Q: What does HSE06 give for ilmenite-type ZnGeO3?
A: The atomic volume is 9.9 Å³ per atom.

Q: What does LDA give for Cu2Pt (space group Fd-3m)?
A: The atomic volume is 12.1 Å³ per atom.

Q: What does PBEsol give for InGaBAs3 (space group Cm)?
A: The atomic volume is 20.8 Å³ per atom.

Task: estimate the r2SCAN result for orthorhombic MgSiN2 (space group Pna21) (+0.75% biaxial strain in the (100) plane).
Answer: atomic volume 10.7 Å³ per atom

Q: What does Stillinger-Weber (force field) give for Cd2SeS (space group P3m1) (2 + 2 superlattice)?
A: The atomic volume is 26.2 Å³ per atom.

Task: estimate the SevenNet-0+D3(BJ) (machine-learned potential) result for BaZnO2 (space group Cmcm).
Answer: atomic volume 15.8 Å³ per atom
As measured, BaZnO2 (P3121) has a volume of 16.84 Å³/atom (diffraction).

Q: What does WC give for MgCd2Te3 (space group Cmc2_1)?
A: The atomic volume is 34.3 Å³ per atom.

Q: What does HSEsol give for BaZn2BiP (space group F222)?
A: The atomic volume is 23.7 Å³ per atom.

Task: estimate the MACE-MPA-0 (machine-learned potential) result for Cd2HgSSe2 (space group P3m1).
Answer: atomic volume 29.2 Å³ per atom

Task: estimate the PBEsol result for Sr2TlInBrCl5 (space group P1).
Answer: atomic volume 33.4 Å³ per atom

Task: estimate the PET-MAD-S 1.6 (machine-learned potential) result for InAl3P2As2 (space group Cmm2).
Answer: atomic volume 22.9 Å³ per atom

Q: What does PBEsol give for SiSn (space group P-6m2) (+0.8% biaxial strain in the (0001) plane)?
A: The atomic volume is 27.2 Å³ per atom.

Q: What does HSE06 give for Sr3SSe2 (space group Immm)?
A: The atomic volume is 29.7 Å³ per atom.

Q: What does LDA give for PtPdSi4 (space group P4/mmm)?
A: The atomic volume is 15.7 Å³ per atom.

Q: What does PET-OMat-S+D3(BJ) (machine-learned potential) give for Sc4In3N7 (space group R3m)?
A: The atomic volume is 11.9 Å³ per atom.

Q: What does r2SCAN give for TaWAu8 (space group Cmmm)?
A: The atomic volume is 17.2 Å³ per atom.

Q: What does r2SCAN give for VAl (space group Cmmm)?
A: The atomic volume is 14.0 Å³ per atom.

Q: What does r2SCAN give for CaAg2Ga (space group R-3m)?
A: The atomic volume is 21.8 Å³ per atom.

Task: estimate the PET-OMAD-S (machine-learned potential) result for Ga2AlAsSb2 (space group Imm2).
Answer: atomic volume 26.6 Å³ per atom

Task: estimate the PET-OMAD-S (machine-learned potential) result for ordered Mg0.4Zn0.6O (space group Imm2).
Answer: atomic volume 11.9 Å³ per atom

Q: What does SevenNet-l3i5 (machine-learned potential) give for Fe2Pd3Cu (space group P4/mmm)?
A: The atomic volume is 13.9 Å³ per atom.

Q: What does PBEsol+D3 give for SrSiO3 (space group Pm-3m) (at 5 GPa)?
A: The atomic volume is 9.5 Å³ per atom.
Experiment gives SrSiO3 (C2/c) at ambient pressure a volume of 14.92 Å³/atom (293 K, diffraction).

Q: What does PBEsol give for ZrNbMo (space group I4mm)?
A: The atomic volume is 18.0 Å³ per atom.

Q: What does HSEsol give for MgZnGe2As4 (space group I-4)?
A: The atomic volume is 23.1 Å³ per atom.

Q: What does r2SCAN+rVV10 give for TiNi (space group Pnma)?
A: The atomic volume is 13.2 Å³ per atom.
Measurements on TiNi (P21/m) find a volume of 13.73 Å³/atom (diffraction).

Task: estimate the HSE06 result for BaSrPdSi (space group R3m).
Answer: atomic volume 35.9 Å³ per atom

Q: What does optB88-vdW give for Y2TaNbSi2 (space group P-4m2)?
A: The atomic volume is 20.7 Å³ per atom.

Q: What does PBEsol give for LaRuRh (space group Imma)?
A: The atomic volume is 18.3 Å³ per atom.

Q: What does PBEsol give for NiRhAl2 (space group P4/mmm)?
A: The atomic volume is 12.6 Å³ per atom.

Task: estimate the MS-PBEl result for BaLaAuGa (space group F-43m).
Answer: atomic volume 29.4 Å³ per atom

Task: estimate the HSE06 result for ZnPdPtSi2 (space group C2).
Answer: atomic volume 16.0 Å³ per atom

Task: estimate the LDA result for BaAu2GeTe4 (space group I222) (remark: doubtful: it relaxed to a cell whose proportions differ from the given one's by over 8%).
Answer: atomic volume 30.2 Å³ per atom